Simulation summary

Crystal; Symmetry; System; Theory; Result; observed
(10-17) rhombohedral lead tin telluride PbSnTe2 surface; R-3m, #166; -; RPBE; E_ads(H) from RPBE 1.23 eV; -
HfTi3N; C2/m; (20-1) surface; DFT (r2SCAN); workfunction 3.04 eV; -
Bi3AsTe6; R3m; -; hybrid DFT (HSE06); computed Eg 0.50 eV; -
cubic SnBaO3; Pm-3m, #221; -; hybrid DFT (HSE06); "computed minimum direct energy gap 3.05 eV; computed fundamental gap including spin–orbit effects 2.61 eV"; smallest direct gap 3.1 eV (cubic perovskite, single crystal, optical transmission), band gap 3.1 eV (perovskite)
Ag8Cd3Ge4WTe12Se4; Cm; (010) surface; r²SCAN+rVV10; surface energy σ 0.38 J/m^2; -
(201) orthorhombic Sc4BS3 surface; Cmmm, #65; -; r²SCAN+rVV10; workfunction 3.34 eV; -
Na2ZnSiO4; Pc; -; hybrid DFT (HSE06); computed Eg 5.16 eV; -
FeAlTiO5; Cmc21; -; r²SCAN+U; heat of formation -2.79 eV atom⁻¹; -
monoclinic lithium vanadium oxide Li6V2O7; C2/c, #15; -; r²SCAN+rVV10; "D_calc 3.29 g/cm³; formation energy with respect to competing phases 35 meV/atom; atomisation energy per atom 5.08 eV atom⁻¹"; -
2H-AlCuO2; -; -; hybrid DFT (HSE06); computed Eg 3.50 eV; -
AgGa5Se4S4; P-4; -; DFT (r2SCAN); incompressibility 44 GPa; -
hexagonal niobium aluminum carbide Nb12Al3C8; P6_3/mcm, #193; spin polarisation off; DFT (r2SCAN); average volume per atom 13.4 Å³/atom; -